Computed values

Calculations on TaScO4 (P-4m2) with SCAN yield a calculated electronic band gap of 2.95 eV. Calculations on ZnNSe3 (C2/m) with DFT-LDA yield a calculated electronic band gap of 0.00 eV. Calculations on Ge2SSe (R-3m) (at 6 GPa) with hybrid DFT (HSE06) (remark: doubtful: the step to a band edge, which was taken from another method's bands, may not hold here) yield a calculated electronic band gap of 0.00 eV. In the lab, Ge2SSe (alloy, Pnma) at ambient pressure shows a band gap of 1.38 eV (polarised absorption and photoreflectance). Calculations on GeSi5N8 (Pm) (+2% uniaxial strain along [100]) with HSE06@PBE yield a calculated electronic band gap of 5.40 eV. With GW (G₀W₀@PBEsol), we obtain for cuprite (Cu2O) a calculated electronic band gap of 1.30 eV. As measured, it has a band gap of 2.17 eV (300 K, direct). With DFT (PBEsol), we obtain for ScNi (Pm-3m) (+1.5% biaxial strain in the (001) plane) a calculated electronic band gap of 0.00 eV. Calculations on HfNb2CN2 (I4mm) with DFT-LDA yield a calculated electronic band gap of 0.00 eV. With GW (G₀W₀@PBE), we obtain for 2H-GaAgO2 (P6_3/mmc) a calculated electronic band gap of 2.07 eV. Measurements on GaAgO2 (β, cristobalite type) find a band gap of 2.18 eV.